Q: What does HSE06 give for molybdenum trisulfide (MoS3) (space group Imma, #74)?
A: The volume is 19 Å³/atom.

Task: estimate the r²SCAN result for BaCu2O2 (space group I41/amd) (at 6 GPa).
Answer: volume 15 Å³/atom
As measured, BaCu2O2 (I41/amd) at ambient pressure has a volume of 16.48 Å³/atom (diffraction).

Q: What does SevenNet-0 (machine-learned potential) give for Zn3CdO2S2 (space group C2)?
A: The volume is 17 Å³/atom.

Q: What does PET-OMAD-S (machine-learned potential) give for MgZnZr2Bi2 (space group Imma, #74)?
A: The volume is 23 Å³/atom.

Q: What does mBEEF give for Mg3Ti4Al (space group P4/mmm)?
A: The volume is 18 Å³/atom.

Q: What does PBEsol give for Rh2ZnSi2 (space group P4/mbm, #127)?
A: The volume is 13 Å³/atom.

Q: What does LDA give for BaSbAsO6 (space group P312, #149) (at a pressure of 8 GPa)?
A: The volume is 13 Å³/atom.

Q: What does LDA give for Sr2RuH6 (space group Fm-3m, #225) (+2% equibiaxial strain in (001))?
A: The volume is 12 Å³/atom.
When unstrained Sr2RuH6 (Fm-3m) is measured, the volume is 12.19 Å³/atom (diffraction).

Task: estimate the r²SCAN result for Nb4CN3 (space group Pmm2).
Answer: volume 11 Å³/atom

Q: What does r²SCAN give for Ti2InN (space group R-3m, #166)?
A: The volume is 14 Å³/atom.

Task: estimate the r²SCAN+rVV10 result for BaAuSn (space group P63/mmc).
Answer: volume 32 Å³/atom

Q: What does optB88-vdW give for ordered In0.5Al0.5P (space group Pmm2, #25)?
A: The volume is 23 Å³/atom.

Task: estimate the PBEsol result for In4PAsSb2 (space group R3m) (at 0.5 GPa).
Answer: volume 30 Å³/atom

Q: What does optPBE-vdW give for CuNiGe4 (space group R-3m, #166)?
A: The volume is 17 Å³/atom.

Task: estimate the rev-vdW-DF2 result for CoIrGe2Si2 (space group R-3m, #166).
Answer: volume 15 Å³/atom

Q: What does r²SCAN give for Zr2GaP (space group R-3m, #166)?
A: The volume is 19 Å³/atom.

Task: estimate the WC result for CsC2 (space group I4/mmm, #139).
Answer: volume 28 Å³/atom

Q: What does PET-OMat-S (machine-learned potential) give for Nb2Ti2CN (space group Pm)?
A: The volume is 13 Å³/atom.

Q: What does PBE0 give for RbNaMg2As2 (space group P4mm, #99)?
A: The volume is 27 Å³/atom.

Task: estimate the PBEsol result for Li2MgPbSe3S (space group P1, #1).
Answer: volume 25 Å³/atom

Task: estimate the MACE-MPA-0+D3(BJ) (machine-learned potential) result for InGa3AsBi3 (space group Amm2, #38) (-0.5% equibiaxial strain in (001)).
Answer: volume 31 Å³/atom

Task: estimate the HSE12s result for ZrVSb (space group I4/mmm).
Answer: volume 19 Å³/atom

Q: What does LDA give for L21 FeCo2Ge?
A: The volume is 11 Å³/atom.

Q: What does LDA give for In3GaP3As (space group Amm2, #38)?
A: The volume is 24 Å³/atom.